When MgZnGa2Al2Te2Se6 (space group C2, #5) is calculated with r²SCAN+rVV10, the mass per unit volume is 4.61 g/cm3, the decomposition energy (negative if stable) is 51 meV atom⁻¹ and the E_coh per atom is 3.56 eV/atom.
We ran DD-r²SCANH on Si3C3H4 (space group Imm2, #44) and found that its Eg^dir − Eg (DD-r2SCANH) is 0.00 eV.
When MnCo6Al5 (space group Cmmm) is calculated with r2SCAN, the computed E_gap is 0.00 eV.
We ran G₀W₀@r²SCAN (with r²SCAN's spin-orbit coupling added) on monoclinic lanthanum tantalate and found that its computed G0W0+SOC direct band gap is 5.55 eV and its computed Eg,dir − Eg (G0W0+SOC) is 0.11 eV.
We ran r2SCAN on YWC2 (space group Pnma, #62) and found that its shear modulus μ is 122 GPa and its elastic modulus (E) is 307 GPa.
We ran PBEsol on Ba2CoNi3Si4 (space group P-4m2, #115) and found that its shear modulus μ is 23 GPa and its elastic modulus (E) is 63 GPa.
We ran r²SCAN+D3 on Sr2C (space group P42/mnm, #136) and found that its maximum local magnetic moment is 0.10 μB, its μ0M is 0.01 T and its modulus of the electron spin polarization P(EF) is 47 %.
We ran r2SCAN on NaSr3Fe8As8 (space group C2/m, #12) and found that its maximum local magnetic moment is 2.87 μB, its μ0M is 0.00 T, its modulus of the electron spin polarization P(EF) is 0.00 % and its energy of the lowest non-ferromagnetic order relative to the ferromagnetic state is -226 meV per magnetic atom.
When ScGe (scandium monogermanide) (space group Pnma, #62) is calculated with r2SCAN, the enthalpy of formation is -0.88 eV/atom.
When the (131) surface of Rb2Ga2Se3 (space group C2/m) is calculated with r²SCAN+rVV10 (remark: perhaps lowered by a distortion), the E_surf is 0.34 J/m2.
We ran r²SCAN+rVV10 on Cs3Ag3Sb2 (space group R-3m) and found that its cell volume per atom is 36.2 Å³/atom.
When AgGa5Se8 (space group P1, #1) is calculated with HSE06, the computed Eg^dir is 1.70 eV and the computed Eg (with SOC) is 1.64 eV.
When Fe10Ga4Te3 (space group P63/m, #176) is calculated with r2SCAN, the enthalpy of formation is -0.05 eV/atom.
We ran r2SCAN on LaGaO3 (space group P4/mbm) and found that its cell volume per atom is 11.8 Å³/atom. In experiments on LaGaO3 (Pnma), the volume is 11.78 Å³/atom (diffraction).
We ran r2SCAN on a (10-11)-oriented AlZr3N2 surface (space group P63/mmc, #194) and found that its E_surf is 1.83 J/m2.
When a (100)-oriented Cr3Mo2O12 surface (space group Pbcn, #60) is calculated with r2SCAN, the E_surf is 0.49 J/m2.